Simulation summary

* ScAuGe (No. 186): r²SCAN cell volume per atom 19 Å³ per atom [experiment: volume = 18.34 Å³/atom (diffraction)]
* ZrC (Fm-3m), on the lattice of TiC: r²SCAN intrinsic resistivity at 300 K 6 micro-ohm cm [experiment: unstrained ZrC (cubic (A1), Fm-3m): resistivity = 42 μΩ cm]
* Ni3InN (Pm-3m): GGA-PBEsol intrinsic resistivity at 300 K 32 micro-ohm cm
* LiH (No. 225), at 10 GPa: GGA-PBEsol cell volume per atom 6 Å³ per atom [experiment: LiH (Fm-3m) at ambient pressure: volume = 8.45 Å³/atom (diffraction)]
* BeTe (F-43m), at 4 GPa: PET-OMAD-S (machine-learned potential) cell volume per atom 21 Å³ per atom
* LiPd (No. 187): GGA-PBEsol electronic DOS in a window of about ±0.2 eV centered on the Fermi energy 0.330 states/eV per atom, average Fermi velocity 7.458 10⁵ m/s, directionally averaged bare plasma frequency 6.321 eV, intraband plasma frequency ω_p (E ∥ ab) 7.346 eV, Drude plasma energy ħω_p along the c axis 3.455 eV, directionally averaged resistivity–mean free path product 10.26 10⁻¹⁶ Ω m²
* elpasolite Rb2NaInF6: PET-OMAD-S (machine-learned potential) polycrystalline P-wave velocity 4.011 km/s, transverse elastic wave velocity in the polycrystal 2.274 km/s, θ_D from elastic constants 295.9 K
* GaAlSb2 (No. 115): GGA-PBEsol cell volume per atom 29 Å³ per atom
* chalcopyrite LiGaTe2 (No. 122): GGA-PBEsol cell volume per atom 29 Å³ per atom
* NiGa2 (No. 164), on the lattice of NiAl2: GGA-PBE calculated energy band gap 0.0 eV
* vacancy-ordered double perovskite Rb2SnCl6: r²SCAN unit-cell parameter a 10.15 angstrom, ρ 3.186 g/cm³, mean NN distance 2.701 angstrom [experiment: a = 10.02 Å (single crystal, 105 K, single-crystal X-ray diffraction)]
* InBPSb (No. 160): GGA-PBEsol orientationally averaged effective hole mass (harmonic average) 0.154 m_e, Voigt–Reuss–Hill shear modulus 46.49 GPa, E_Hill 116.1 GPa, C11 141.9 GPa, C12 40.95 GPa
* Ti2NbRu3 (P4/mmm): GGA-PBE heat of formation -0.6 eV atom⁻¹
* TaNbC2 (No. 123): GGA-PBE (remark: without LO-TO splitting) highest-frequency Γ mode without LO–TO splitting 599 cm-1
* Co2ZrSi2 (No. 139), at 20 GPa: LDA electronic DOS in a window of about ±0.2 eV centered on the Fermi energy 0.426 states/eV per atom
* alpha-Ta2C (P-3m1): PET-OMAD-S (machine-learned potential) cell volume per atom 14 Å³ per atom [experiment: volume = 13.77 Å³/atom (293 K, diffraction)]
* MoWN2 (No. 187): GGA-PBE cell volume per atom 10 Å³ per atom
* TiWN2 (No. 187): LDA cell volume per atom 10 Å³ per atom
* WMoGeSi (Pmm2): GGA-PBEsol heat of formation -0.1 eV atom⁻¹
* TaV2N3 (No. 187): GGA-PBEsol lowest optical phonon frequency at Γ (imaginary shown as negative) 178.8 cm-1
* MgZnO2 (No. 156), +1.5% uniaxial strain along [0001]: rigid-ion Morse (force field) cell volume per atom 12 Å³ per atom
* B2AsSb (No. 115), +3.6% biaxial strain in the (001) plane: GGA-PBEsol cell volume per atom 16 Å³ per atom
* Be2C (Fm-3m), at 20 GPa: PET-OMAD-S (machine-learned potential) average κ_L at 300 K 166.9 W/(m K), κ_l,avg (300 K, no isotope scattering) 169.9 W/(m K) [experiment: Be2C (Fm-3m) at ambient pressure: thermal conductivity = 0.209 W/(cm K), or 20.9 W/(m K) (298 to 898 K)]
* Mg2Si (Fm-3m), +0.5% biaxial strain in the (110) plane: r²SCAN cell volume per atom 21 Å³ per atom [experiment: unstrained Mg2Si (Fm-3m): volume = 21.22 Å³/atom (diffraction)]